Simulation summary

compound & symmetry & method & ΔE$_f$ [eV per atom] & experiment \\
\hline
CoFe$_3$ & P4/mmm, no. 123 & DFT-r2SCAN & -0.12 & - \\
Pt$_2$Se$_3$ & R-3m, no. 166 & optB86b-vdW & -0.34 & - \\
Hf$_3$SiO$_8$ & C2, no. 5 & DFT-HSE06 & -3.41 & - \\
YSb$_3$Te$_6$ & R3m, no. 160 & r2SCAN+D4 & -0.50 & - \\
BaMgPb & P4/nmm & DFT-r2SCAN & -0.65 & - \\
1T-rhodium ditelluride & - & rev-vdW-DF2 & -0.38 & - \\
PdS & P42/mmc & DFT-r2SCAN & -0.46 & PdS (P42/m): formation enthalpy = -75 kJ/mol \\
MoBa$_3$O$_6$ & Fm-3m, no. 225 & DFT-r2SCAN & -2.71 & - \\
Nb$_2$TiC$_3$ & P-3m1, no. 164 & r2SCAN+rVV10 & -0.80 & - \\
ZrSmF$_7$ & P2$_1$, no. 4 & DFT-r2SCAN & -4.22 & - \\
LiNb3O8 & P21/c & DFT-HSE06 & -2.72 & - \\
Zr$_4$SiN$_2$ & Cmcm, no. 63 & DFT-r2SCAN & -1.42 & - \\
SnMnZnO$_4$ & P4$_1$22, no. 91 & DFT-r2SCAN & -1.80 & - \\
MgPt3 & Pm-3m & DFT-r2SCAN & -0.63 & formation enthalpy = -178 kJ/mol (at 298 K, by solution calorimetry) \\
Ag2CrO4 & Pnma & DFT-HSE06 & -0.90 & formation enthalpy = -712 kJ/mol (298 K) \\
AlMg$_2$Sc & P4mm, no. 99 & DFT-r2SCAN & -0.14 & - \\
ZnCuMg & Imma, no. 74 & DFT-r2SCAN & -0.21 & - \\
NiSc$_2$As & Amm2, no. 38 & DFT-r2SCAN & -0.99 & - \\
SrAs2P & C2/m & DFT-r2SCAN & -0.74 & - \\
Lu5Ge3 & P63/mcm & DFT-r2SCAN & -0.87 & formation enthalpy = -744.8 kJ/mol (298.15 K) \\
Pt$_4$Y & Imma, no. 74 & DFT-r2SCAN & -0.83 & - \\
V$_3$SrO$_7$ & Pmmn, no. 59 & r2SCAN+U & -2.72 & - \\
Sc2TaB6 & P6/mmm & DFT-r2SCAN & -0.96 & - \\
Cu3AsS4 & I-42m & DFT-r2SCAN & -0.29 & Cu3AsS4 (phase not stated): formation enthalpy = -172.2 kJ/mol, or -0.2231 eV/atom (298 K, EMF) \\